Task: estimate the DFT (LDA) result for the (010) surface of HfZrO4 (Pc) (10.1 Å film).
Answer: calculated band gap 3.3 eV

Experimentally, TiO2 (Pbcn) has a band gap of 3.18 eV (powder, nanostructure, valence-loss EELS and UV-VIS diffuse reflectance).
Q: What does PBE0 give for a (100) slab of TiO₂-II (11.3 Å film)?
A: The calculated band gap is 4.8 eV.

Q: What does hybrid DFT (HSE06) give for cubic antiperovskite Ba₃NAs?
A: The calculated band gap is 0.7 eV.

Task: estimate the HSE03 result for Ag2As2S3Te3 (Cm).
Answer: calculated band gap 0.0 eV

In experiments on bulk LiNbO3 (R3c), the optical gap is 3.78 eV (single crystal, indirect, non-reduced crystal, optical absorption).
Task: estimate the DFT (PBE) result for a (112̄0) slab of ilmenite-type LiNbO₃ (R3̄) (10.4 Å film).
Answer: calculated band gap 3.7 eV

Task: estimate the HSE06@PBE result for a (001)-cut slab of NaCl (about 14 Å thick, with K for the outermost Na).
Answer: calculated band gap 5.9 eV

Experimentally, AgCdAsS3 (C2/c) has a band gap of 2.2 eV (powder).
Task: estimate the hybrid DFT (HSE06) result for AgCdAsS₃ (Cc).
Answer: calculated band gap 2.5 eV

Q: What does DFT (PBE) give for the (11-20) surface of CdSnTe3 (R3m) (8.9 Å film)?
A: The calculated band gap is 0.8 eV.